Simulation summary

1. L12 MnPt₃ (space group Pm3̄m, #221), (111) biaxial strain, ε = -1%: MACE-MPA-0 (machine-learned potential) (remark: without LO-TO splitting) top zone-centre optical mode 197 1/cm
2. tetragonal Zn₂LaInSi (space group I4mm, #107), at the lattice parameters of Mg₂LaInSi: DFT (r2SCAN) ρ_0 × λ (∥ c) 13.46 10⁻¹⁶ Ω m²
3. RbTaO3 (space group Pm-3m): DFT (r2SCAN) volume 13 Å³ per atom [experiment: RbTaO3 (C2/m): volume = 16.53 Å³/atom (diffraction)]
4. monoclinic Mn₂HfGeN₄ (space group Cm, #8): AM05 (remark: not the ground state) DOS near E_F (about ±0.2 eV) 0.158 states/eV per atom, degree of spin polarisation around E_F 94.48 %, largest on-site spin moment 4.240 μ_B
5. tetragonal MgAg₂GeSe₄ (space group I4̄, #82), +1.6% uniaxial strain parallel to [100]: hybrid DFT (HSE06) c 11.34 Å, density 4.990 g/cm³, ⟨d_NN⟩ 2.476 Å, smallest first-neighbour distance of selenium 2.374 Å, distance from selenium to the furthest atom in its first coordination sphere 2.712 Å, average lateral strain -0.647 %
6. orthorhombic W₂AuPd₃ (space group Pmm2, #25): DFT-PBEsol (remark: without LO-TO splitting) top zone-centre optical mode 219 1/cm
7. ScY3Ag2 (space group P4/mmm): rSCAN formation energy -0.2 eV per atom
8. Ga2Al3As3Sb2 (space group Imm2), +1.5% biaxial strain in the (001) plane: hybrid DFT (HSE06) (remark: without LO-TO splitting) top zone-centre optical mode 363 1/cm
9. orthorhombic cobalt arsenic sulfide (space group Pmn2₁, #31): PET-OMat-S (machine-learned potential) (remark: without LO-TO splitting) top zone-centre optical mode 360 1/cm
10. monoclinic KTlLi₃I₅ (space group Cm, #8): DFT (r2SCAN) m_e* 1.65 m_e
11. hexagonal germanium(IV) selenide (space group P6₃mc, #186): rVV10 (remark: doubtful: it relaxed to a cell whose proportions differ from the given one's by over 8%) calculated bandgap energy 0.0 eV [experiment: GeSe2 (amorphous): optical gap = 2.1 eV (298 K)]
12. tetragonal Ca₃LaFe₄C₄ (space group I4mm, #107): DFT-PBEsol (remark: without LO-TO splitting) top zone-centre optical mode 628 1/cm
13. monoclinic Sn₃ZnO₄ (space group Pm, #6): DFT (LDA) calculated bandgap energy 1.1 eV
14. tetragonal BeZnS₂ (space group P4̄m2, #115): DFT-PBEsol formation energy -0.9 eV per atom
15. orthorhombic Ti₃Pt₃GeSi₂ (space group Imm2, #44): DFT (r2SCAN) m_h* (harmonic average over directions) 0.675 m_e
16. tetragonal AgCuZnSiTe₄ (space group I4̄, #82): PET-MAD-S 1.6 (machine-learned potential) compression modulus 50 GPa
17. trigonal InAl₅As₃Bi₃ (space group P3m1, #156): PET-OMAD-S (machine-learned potential) (remark: without LO-TO splitting) top zone-centre optical mode 341 1/cm
18. tetragonal ordered FrNaTe₀.₂₅Se₀.₇₅ (space group I4mm, #107): DFT (r2SCAN) average electronic part of the relative permittivity 4.047, polarization-averaged long-wavelength refractive index 2.012, birefringence n_∥ − n_⊥ relative to the optic axis -0.010
19. monoclinic silver metaantimonate (space group C2/m, #12): optB88-vdW volume 14 Å³ per atom [experiment: AgSbO3 (Fd-3m): volume = 13.44 Å³/atom (298 K, diffraction)]
20. tetradymite Bi₂Te₂S, -2% uniaxial strain parallel to [112̄0]: DD-r2SCANH+SOC calculated bandgap energy 0.2 eV [experiment: unstrained Bi2Te2S (R-3m): band gap = 0.22 eV (polycrystal, from the Seebeck coefficient against temperature)]
21. CuAu7Ag2 (space group C2): DFT (r2SCAN) formation energy 0.0 eV per atom
22. rhombohedral LaPt₂Ga (space group R3̄m, #166): PET-OMAD-S (machine-learned potential) c44 13.49 GPa, ν_H 0.395, longitudinal wave speed c_L in a polycrystal 3.313 km s⁻¹, v_t (polycrystal) 1.382 km s⁻¹, Debye temperature Θ_D from the average sound velocity 169.9 K
23. monoclinic SrGe₂Br₆ (space group C2/m, #12): optB88-vdW m_h* (harmonic average over directions) 1.179 m_e
24. orthorhombic BaBi₂O₄ (space group Cmcm, #63): SCAN+rVV10 m_e* 0.61 m_e
25. monoclinic ZnIn₂Te₂Se₂ (space group C2, #5): hybrid DFT (HSE06) volume 31 Å³ per atom
26. α-O (space group C2/m): r2SCAN+D3(BJ) (remark: without LO-TO splitting) top zone-centre optical mode 1612 1/cm
27. cubic V₇Cu (space group Im3̄m, #229): hybrid DFT (HSE06) (remark: doubtful: it includes the strain energy of another functional's geometry) formation energy 0.1 eV per atom
28. TaTiW8 (space group P-1): EAM (force field) compression modulus 261 GPa
29. tetragonal CuHg₂BS₄ (space group I4̄, #82), uniaxial ε_[100] = +1.5%, ε_⊥ = 0: PET-OMat-S (machine-learned potential) lowest zone-center optical phonon frequency (negative if imaginary) 35.37 1/cm
30. rhombohedral MgSnCl₆ (space group R3̄, #148): hybrid DFT (HSE06) volume 24 Å³ per atom
31. HfPtPdCu (space group I-4m2): DFT-PBEsol (remark: without LO-TO splitting) top zone-centre optical mode 188 1/cm
32. wurtzite indium(III) antimonide, +1.5% uniaxial strain parallel to [0001]: PBE0 calculated direct gap E_g,dir 0.866 eV, strain energy 1.000 meV atom⁻¹, tension-positive uniaxial stress 1.321 GPa [experiment: unstrained InSb (zincblende, F-43m): band gap = 0.17 eV (300 K)]